Computed values

YScSi2O7 (C2), +3% biaxial strain in the (010) plane, other dimensions held
functional: PBEsol
calculated bandgap energy: 4.41 eV

Nb<sub>2</sub>Hf<sub>3</sub>N<sub>5</sub> (R-3m)
functional: r²SCAN
calculated bandgap energy: 0.00 eV

ZrSiC<sub>2</sub> (P3m1)
functional: PBEsol
calculated bandgap energy: 0.68 eV

aluminium nitride, +1% uniaxial strain along [11-20]
functional: PBEsol
calculated bandgap energy: 4.04 eV
experiment: unstrained AlN (hexagonal, P63mc): band gap 6.0 eV

scandium orthotantalate (P-4m2), at 6 GPa
functional: HSEsol
calculated bandgap energy: 3.99 eV

Zn<sub>5</sub>MgS<sub>4</sub>Te<sub>2</sub> (P3m1), +4.5% biaxial strain in the (0001) plane, other dimensions held
functional: PBEsol
calculated bandgap energy: 0.27 eV

ScBN2 (P3m1)
functional: PBEsol
calculated bandgap energy: 1.93 eV

monoclinic Cd4TeSeS2 (Cm)
functional: HSE06
calculated bandgap energy: 1.33 eV

Sn<sub>2</sub>ZrBaO<sub>7</sub> (Imma)
functional: HSE06@PBE
calculated bandgap energy: 3.93 eV

Ge<sub>2</sub>Al<sub>2</sub>Te<sub>5</sub> (P-3m1)
functional: HSE06
calculated bandgap energy: 0.00 eV

BiAuCl<sub>4</sub> (Cmmm), at 3 GPa
functional: HSE06@PBE
calculated bandgap energy: 2.02 eV

MgZnF4 (Cmmm), -2.25% biaxial strain in the (001) plane
functional: GW (G0W0@PBE)
calculated bandgap energy: 9.07 eV

rutile tin(IV) oxide (P4<sub>2</sub>/mnm)
functional: LAK
calculated bandgap energy: 1.94 eV
experiment: band gap 3.6 eV (n-type)

cubic barium zirconium oxide, started as Pm-3m
functional: PBE
calculated bandgap energy: 3.12 eV
experiment: band gap 4.97 eV (powder, 295 K, diffuse reflectance)

SnSSe, sheet
functional: HSEsol
calculated bandgap energy: 1.63 eV

Zr3Cl4F2, sheet, +0.75% uniaxial strain in its plane, at right angles to a shortest lattice vector
functional: PBEsol
calculated bandgap energy: 1.12 eV

ordered GeS<sub>0.25</sub>Te<sub>0.75</sub> (Pm), +4.5% biaxial strain in the (010) plane
functional: LDA
remark: doubtful: the cells may differ in a second way, such as a distortion that only some of them made, so their differences needn't come from the stated change
calculated bandgap energy: 0.00 eV

cubic strontium tin oxide (Pm-3m), on the lattice of BaSnO3
functional: PBE0@PBE
calculated bandgap energy: 3.28 eV
experiment: unstrained SrSnO3 (perovskite, Pnma): optical gap 4.06 eV

SnZrBa<sub>2</sub>O<sub>6</sub> (P4/mmm)
functional: HSE06@PBE
calculated bandgap energy: 3.94 eV
experiment: BaZr0.5Sn0.5O3 (alloy, Pm-3m): band gap 4.2 eV (UV-vis diffuse reflectance at room temperature)

Al<sub>5</sub>Ga<sub>2</sub>As<sub>7</sub> (C2), C2 order with 43% unlike pairs
functional: PBEsol
calculated bandgap energy: 1.35 eV

Ti<sub>2</sub>GaCuS<sub>6</sub> (P4/mmm)
functional: PBE
calculated bandgap energy: 0.00 eV

In2AlGaO6 (R3)
functional: PBEsol
calculated bandgap energy: 2.04 eV

WMoSe4 (P-6m2)
functional: GLLB-SC
calculated bandgap energy: 1.42 eV
experiment: Mo0.5W0.5Se2 (monolayer, P63/mmc): optical gap 1.63 eV (monolayer, 12 K, photoluminescence)

molybdenum(IV) sulfide, 2D sheet, +1.5% uniaxial strain in its plane, at right angles to a shortest lattice vector
functional: HSE06
calculated bandgap energy: 2.03 eV